Computed values

Compound & Space group & Case & Theory & Computed smallest direct gap [eV] & experimental value \\
\hline
Hg1 Se6 Zn5 & #6 & (001) biaxial strain, ε∥ = +2%, ε⊥ = 0 & DFT (PBEsol) & 0.506 & - \\
ordered W₀.₅Mo₀.₅O₃ & - & freestanding sheet, strained +0.8% along both in-plane axes & HSE06@PBE & 3.997 & - \\
Ge1 Si2 & #44 & -0.8% (001) biaxial strain & GW (G0W0@PBE) & 1.576 & - \\
marcasite FeS₂ & #58 & +2% (001) biaxial strain & DFT (r2SCAN) & 1.437 & - \\
tetragonal MgH₂ & - & - & HSEsol & 5.744 & - \\
Pb4 S1 Se1 Te2 & #6 & - & HSE03 & 0.921 & - \\
ordered CdS₀.₅Se₀.₅ & #115 & -1% [100] uniaxial strain & MS2 & 1.002 & - \\
wurtzite GaP & #186 & - & GW (G0W0@LDA) & 1.972 & GaP (P63mc): band gap 2.19 eV (nanostructure, film, 10 K, photoluminescence excitation) \\